W<sub>2</sub>TaN<sub>3</sub> (space group R32, #155), under biaxial strain of +3% in the (0001) plane by GGA-PBEsol -> V/N 10.7 Å^3/atom
Li6ZnO4 (space group P42/nmc), +1.5% biaxial strain in the (001) plane by rigid-ion Morse (force field) -> V/N 9.2 Å^3/atom
HfTiO4 (space group P21/m) by PET-OMat-S (machine-learned potential) -> V/N 11.0 Å^3/atom
Ti<sub>2</sub>ZrHfO<sub>8</sub> (space group Pm, #6) by CHGNet 0.3.0+D3(BJ) (machine-learned potential) -> V/N 11.6 Å^3/atom
zinc-blende Si<sub>0.5</sub>Ge<sub>0.5</sub> (space group F-43m, #216) by SCAN -> V/N 21.3 Å^3/atom
CoW (space group Pm-3m, #221) by EAM (force field) -> V/N 13.8 Å^3/atom
SnRb<sub>8</sub>GeS<sub>8</sub> (space group F-43m, #216) by GGA-PBEsol -> V/N 32.3 Å^3/atom
CoAl (space group C2/m, #12) by PET-OMat-S (machine-learned potential) -> V/N 12.8 Å^3/atom
CuOsZr<sub>2</sub> (space group P4/mmm, #123) by SevenNet-l3i5 (machine-learned potential) -> V/N 17.8 Å^3/atom
AgCrS2 (space group R3m), spins ferromagnetic by GGA-PBEsol -> V/N 17.4 Å^3/atom; vs observed: AgCrS2 (R3m): volume = 17.93 Å³/atom (4 K, diffraction)
InBNP (space group P3m1), at 4 GPa by GGA-PBEsol -> V/N 13.3 Å^3/atom
ordered In<sub>0.75</sub>Al<sub>0.25</sub>N (space group Pm, #6) by PET-MAD-S 1.6 (machine-learned potential) -> V/N 14.1 Å^3/atom
Sc2Al3BN6 (space group Cm) by r²SCAN -> V/N 10.8 Å^3/atom
ZrHfAl<sub>4</sub>C<sub>5</sub> (space group R3m, #160), under biaxial strain of -0.75% in the (0001) plane by GGA-PBEsol -> V/N 11.7 Å^3/atom
Pb<sub>2</sub>RbI<sub>5</sub> (space group I4/mcm, #140), under biaxial strain of +1.5% in the (110) plane by GGA-PBEsol -> V/N 38.8 Å^3/atom
Pd<sub>3</sub>Cu<sub>2</sub>Au<sub>4</sub>Sb<sub>3</sub> (space group P3m1, #156) by GGA-PBE -> V/N 21.1 Å^3/atom
3C-SiC, under biaxial strain of -3% in the (110) plane by GFN1-xTB (tight binding) -> V/N 10.8 Å^3/atom; vs observed: unstrained SiC (F-43m): volume = 10.35 Å³/atom (diffraction)
IrCo<sub>3</sub>Si<sub>4</sub> (space group R3, #146) by GFN1-xTB (tight binding) -> V/N 12.4 Å^3/atom
TaInO<sub>4</sub> (space group Cmmm, #65) by GGA-PBE -> V/N 12.7 Å^3/atom; vs observed: TaInO4 (P2/c): volume = 11.98 Å³/atom (diffraction)
B2 TiNi by MEAM (force field) -> V/N 13.5 Å^3/atom; vs observed: TiNi (P21/m): volume = 13.73 Å³/atom (diffraction)
Sn3PtSe8 (space group P-3m1), -0.8% biaxial strain in the (0001) plane by r²SCAN+rVV10 -> V/N 24.9 Å^3/atom
Al<sub>4</sub>Ga<sub>4</sub>Ni<sub>4</sub>Gd (space group I4/mmm, #139) by PBE+U -> V/N 14.6 Å^3/atom
Ga<sub>3</sub>Li (space group Pm-3m, #221) by LDA -> V/N 15.5 Å^3/atom
NiAgSrAs<sub>2</sub> (space group I-4m2, #119), under biaxial strain of -1% in the (001) plane by MACE-MPA-0 (machine-learned potential) -> V/N 20.2 Å^3/atom
InScYN<sub>3</sub> (space group Imm2, #44), under biaxial strain of -2.4% in the (001) plane by PET-OMAD-S (machine-learned potential) -> V/N 12.3 Å^3/atom
PbTaCSn (space group P3m1) by GGA-PBE -> V/N 22.1 Å^3/atom
VTaS<sub>5</sub> (space group Pm, #6) by PET-OMat-S (machine-learned potential) -> V/N 22.4 Å^3/atom
InCu<sub>2</sub>La<sub>2</sub> (space group P4/mbm, #127) by r²SCAN -> V/N 24.3 Å^3/atom; vs observed: volume = 24.39 Å³/atom (diffraction)
tetragonal double perovskite Sr2CdWO6 (space group I4/m), at 10 GPa by PET-OMat-S (machine-learned potential) -> V/N 13.3 Å^3/atom
ordered Ta<sub>0.5</sub>Nb<sub>0.5</sub>P (space group Pmm2, #25), under uniaxial strain of +0.8% in the [010] direction by PET-MAD-S 1.6 (machine-learned potential) -> V/N 15.9 Å^3/atom
V<sub>2</sub>Hf<sub>3</sub>S<sub>2</sub>Se<sub>8</sub> (space group P3m1, #156), under uniaxial strain of +2.4% in the [1-100] direction by PBE+D3(BJ) -> V/N 21.8 Å^3/atom
ordered GaAs<sub>0.5</sub>Sb<sub>0.5</sub> (space group R3m, #160), under uniaxial strain of +1.5% in the [0001] direction by GGA-PBEsol -> V/N 25.8 Å^3/atom